formula, space group, method, remark, result, experiment
α-Sn, -, GFN1-xTB (tight binding), -, volume 34.4 Å3/atom, volume = 34.19 Å³/atom (diffraction)
tetragonal SnSiO4, "I41md, no. 109", rigid-ion Morse (force field), without LO-TO splitting, ω_max(Γ) 994 cm⁻¹, -
monoclinic GaAlSb2, "Cm, no. 8", r²SCAN+rVV10, -, density of states within about 0.2 eV of the Fermi energy 0.378 states/eV per atom, -
rhombohedral Nb2CN, "R-3m, no. 166", PBE, -, density of states within about 0.4 eV of the Fermi energy 0.317 states/eV per atom, -